DFT results

Compound & Symmetry & System & measured & Theory & Remark & Result \\
\hline
CuV2O6 & P-1 & -1% uniaxial strain along [001] & unstrained CuV2O6 (triclinic, P-1): ordered moment 0.7 μB (for Cu, 0 K, powder neutron diffraction with NMR extrapolation) & rev-vdW-DF2+U & - & largest spin moment on one atom 0.749 μB \\
monoclinic Cu3Sn4 & C2/m & +3.38% shear strain between [100] and [010] & - & PBEsol & - & density of states within about 0.2 eV of the Fermi level 0.352 states/eV per atom; energy relative to the unstrained cell 2.448 meV/atom; shear stress 1.126 GPa \\
orthorhombic Mg2CdZnSe4 & Pmm2 & - & - & r²SCAN+D3(BJ)-ATM & - & electron effective mass 0.17 m_e \\
CsCl-type CoSi & Pm-3m & -0.5% uniaxial strain along [001] & - & PBEsol & - & volume 10.4 Å³/atom \\
tetragonal MnPtNi2 & P4/mmm & - & - & LDA & - & formation energy -0.12 eV/atom \\
tetragonal MnFe2Co3 & P4/mmm & - & - & MS1 & doubtful: it includes the strain energy of another functional's geometry & formation energy -0.26 eV/atom \\
trigonal GaSnIO6 & P312 & - & - & LDA & - & hole mass (harmonic mean over directions) 0.486 m_e \\
Fr4Na4TeSe3 & I4mm & - & - & r2SCAN & - & static dielectric constant 8.9 \\
LaNi2Sn & R-3m & - & - & SevenNet-l3i5 (machine-learned potential) & - & volume 20.1 Å³/atom \\
tetragonal CdMg4S4Se & I-4m2 & - & - & r2SCAN & - & density 2.897 g/cm³; mean distance to the nearest neighbour 2.476 Å; lattice constant a 4.080 Å; lattice constant c 28.71 Å; mean distance from the Mg site to its 4 nearest neighbours 2.484 Å \\
hexagonal Ti6AgSb2 & P-62m & - & - & optB86b-vdW & - & volume 18.2 Å³/atom \\
monoclinic Ti2Cd & C2/m & - & - & PBEsol & - & lattice constant a 3.984 Å; lattice constant b 4.009 Å; lattice constant c 6.902 Å; density 6.549 g/cm³; mean distance to the nearest neighbour 2.802 Å; mean distance from Cd to its 4 nearest neighbours 2.826 Å \\
rhombohedral rhenium diboride & R-3m & +0.8% biaxial strain in the (10-10) plane & - & PET-OMAD-S (machine-learned potential) & without LO-TO splitting & highest zone-center phonon 930 cm-1 \\
alpha-ThSi2-type lanthanum digermanide & I41/amd & - & - & PBEsol & - & volume 23.3 Å³/atom \\
half-Heusler HfRhBi & - & - & - & PBEsol & - & formation energy -0.66 eV/atom \\
rhombohedral PtNi3O6 & R3 & +3% biaxial strain in the (0001) plane & - & PBEsol & doubtful: the gap is so narrow that the bands may be crossed or inverted & calculated band gap 0.12 eV \\
wurtzite indium(III) phosphide & P63mc & -3% biaxial strain in the (10-10) plane & InP (P63mc): band gap 1.42 eV (nanostructure, 300 K, photoluminescence) & PBEsol+D3(BJ) & - & calculated band gap 0.66 eV \\
tetragonal AgAl7 & P4/mmm & - & - & r²SCAN-L & - & volume 16.1 Å³/atom \\
cubic FrPbF3 & Pm-3m & - & - & r2SCAN & - & lattice constant a 4.854 Å; density 7.073 g/cm³; mean distance to the nearest neighbour 2.628 Å; mean distance from Fr to its 12 nearest neighbours 3.432 Å \\
monoclinic Na2AuCoO4 & Cm & +0.75% biaxial strain in the (100) plane & - & HSE12s & - & magnetic moment 0.00 μB/atom \\
RhAsSe & P213 & at 10 GPa & - & r²SCAN+D3(BJ) & without LO-TO splitting & highest zone-center phonon 309 cm-1 \\
Zn7Rh & Fm-3m & - & - & PBEsol & - & volume 13.5 Å³/atom \\
monoclinic YAgO2 & P2/m & - & - & PBEsol & - & lowest optical phonon at the zone centre (negative if imaginary) -105.8 cm⁻¹; mean electronic relative permittivity 5.308; long-wavelength refractive index (mean over directions) 2.304 \\
orthorhombic Zr4RuCu & Cmmm & - & - & HSE06 & - & density of states within about 0.2 eV of the Fermi level 0.505 states/eV per atom \\